Calculated properties

1. Sc3Cu4Si4 (Immm, orthorhombic): PBEsol, at 300 K with vibrations volume at 300 K with vibrations by PBEsol 14.80 Å³ per atom
2. YAlSe3 (Pnma): r2SCAN+rVV10 net moment 0.00 μB per atom
3. YSiTe3 (P2_1/c, monoclinic): hybrid DFT (HSE06) calculated band gap 1.87 eV
4. FeTiS2 (P-3m1, trigonal): r2SCAN+rVV10 volume 14.8 Å³ per atom
5. Li2Fe3MoO8 (C2, monoclinic): r2SCAN+U volume 10.9 Å³ per atom
6. TlCaCl3 (Pnma, orthorhombic): r2SCAN+rVV10 energy of formation -2.18 eV per atom
7. Ba4FeO5 (Cmcm, orthorhombic): r2SCAN+U net moment 0.00 μB per atom
8. W3Se2Br12 (C2/m, monoclinic): r2SCAN+rVV10 volume 29.0 Å³ per atom
9. CdSe (Fm-3m, cubic): hybrid DFT (HSE06) calculated least direct gap 1.91 eV [measured: CdSe (P63mc): band gap = 1.74 eV (300 K)]
10. zabuyelite (Li2CO3) (C2/c): hybrid DFT (HSE06) volume 9.8 Å³ per atom [measured: volume = 9.74 Å³/atom (diffraction)]
11. kamiokite (Fe2Mo3O8): a study of an altermagnet's splitting in HSE06 (with r2SCAN+U's k-mesh correction) (remark: from a coarse k-mesh) mean altermagnetic splitting in HSE06 0.003 eV
12. Ca2MnRuGe2 (P4/nmm): DFT (r2SCAN) net moment 0.00 μB per atom